- hexagonal Co6YCeB4 (P6/mmm, #191): DFT (PBE) theoretical E_gap 0.00 eV
- monoclinic La8N4S3Se3 (Pm, #6), (001) biaxial strain, ε∥ = -2.25%, ε⊥ = 0: HSE06@PBE theoretical E_gap 1.79 eV
- orthorhombic Hg5S4Se (Imm2, #44): DFT-LDA theoretical E_gap 0.00 eV
- tetragonal Ga2NaKTe4 (I422, #97), uniaxial [110] strain of +2%: HSE06 hybrid DFT theoretical E_gap 1.10 eV
- orthorhombic GaInAsSb (Pmm2, #25): HSE06+D3(BJ) (remark: doubtful: the step to a band edge, which was taken from another method's bands, may not hold here) theoretical E_gap 0.00 eV
- rhombohedral SnZrPb2O6 (R3m, #160): SCAN theoretical E_gap 3.35 eV
- tetragonal Co6TiTa (P4/mmm, #123): DFT (PBE) theoretical E_gap 0.00 eV
- orthorhombic Li2CuF3 (Immm, #71), 4.5 GPa: PBE+D4 (remark: doubtful: the gap is so narrow that the bands may be crossed or inverted) theoretical E_gap 0.13 eV
- Nb2O5 (Pmmn), +0.75% biaxial strain in the (010) plane: HSE06@PBE theoretical E_gap 4.23 eV [experimental value: unstrained Nb2O5 (phase not stated): band gap = 3.4 eV (approximate)]
- WZ InAs, (11-20) in-plane biaxial strain of +0.5%: r2SCAN+D4 (remark: doubtful: the gap is so narrow that the bands may be crossed or inverted) theoretical E_gap 0.11 eV [experimental value: InAs (wurtzite, P63mc): band gap = 0.44 eV (nanostructure, 300 K, polarized photocurrent spectroscopy)]
- tetragonal SiO2 (I4/mmm, #139), (001) in-plane biaxial strain of +1%: HSE06@PBE theoretical E_gap 7.14 eV [experimental value: unstrained SiO2 (phase not stated): band gap = 9.0 eV (indirect)]
- CsN3 (P4/mmm): GW (G₀W₀@PBE) theoretical E_gap 6.05 eV
- chalcostibite CuSbS2, (001) in-plane biaxial strain of -0.8%: DFT (PBE) theoretical E_gap 0.81 eV [experimental value: CuSbS2 (Pnma): optical gap = 1.4 eV (taken as an indirect edge, at an unstated temperature, by diffuse reflectance, on a powder)]
- orthorhombic PbRbI2Br (Pmmm, #47): GW (G₀W₀@PBEsol) theoretical E_gap 2.92 eV
- Nb3VO8 (Cmmm), -3% uniaxial strain along [010]: HSE06 hybrid DFT (remark: not the ground state) theoretical E_gap 0.00 eV
- hexagonal NbCrS4 (P-6m2, #187), 8 GPa: rVV10 (remark: doubtful) theoretical E_gap 0.00 eV
- Mo2Zr2Se3Te5, sheet: DFT (PBE) theoretical E_gap 0.00 eV
- trigonal Al2Ga6TeSe7 (P3m1, #156), 2 GPa: optB88-vdW theoretical E_gap 0.42 eV
- tetragonal Ti3HfO8 (P-4m2, #115): DFT (PBE) theoretical E_gap 2.35 eV
- GeSi5N8 (Pm), +2.4% biaxial strain in the (010) plane, other dimensions held: DFT (PBEsol) theoretical E_gap 3.50 eV
- GeSiO4 (Cmmm): HSE06@PBE theoretical E_gap 5.04 eV
- HfSn2SiO8 (Pmmm), -1% biaxial strain in the (001) plane: HSE06@PBE theoretical E_gap 3.71 eV
- trigonal Zn3HgS2Te2 (P3m1, #156), (0001) biaxial strain, ε∥ = -1.5%, ε⊥ = 0: DFT (PBEsol) theoretical E_gap 0.00 eV
- hexagonal AlSbO4 (P63mc, #186): DFT (PBEsol) theoretical E_gap 2.64 eV